First-principles data

[PET-OMat-S (machine-learned potential)] wolframite-type NiMoO4 [P2/c], -1.2% uniaxial strain along [100] (remark: not the ground state): volume = 10.9 Å^3/atom
[AM05] NiRh5 [P4/mmm, no. 123], +2% [001] uniaxial strain: volume = 13.0 Å^3/atom
[r2SCAN] AuAg2 [I4/mmm, no. 139], (001) in-plane biaxial strain of +1%: volume = 17.4 Å^3/atom
[HSE06] HfMgAs2 [C2/m, no. 12]: volume = 20.5 Å^3/atom
[r2SCAN] CuPdO2 [C2/m, no. 12]: volume = 12.8 Å^3/atom
[HSE06] VRuO4 [Cmmm]: volume = 9.8 Å^3/atom
[SG4] Sr3AsBr3 [Pm-3m]: volume = 34.0 Å^3/atom
[PBEsol] Mo9Ti2Ta [Immm, no. 71]: volume = 15.4 Å^3/atom
[SevenNet-l3i5 (machine-learned potential)] AlN [F-43m], +1% biaxial strain in the (001) plane: volume = 10.7 Å^3/atom; vs observed: unstrained AlN (P63mc): volume 10.43 Å³/atom (diffraction)
[LAK] TaGe2 [P6222], at 10 GPa: volume = 15.6 Å^3/atom; vs observed: TaGe2 (P6222) at ambient pressure: volume 15.79 Å³/atom (diffraction)
[rev-vdW-DF2] AuGeTe4 [C2/m, no. 12]: volume = 27.9 Å^3/atom
[TM] WYN3 [R3c, no. 161], external pressure of 2.5 GPa: volume = 12.0 Å^3/atom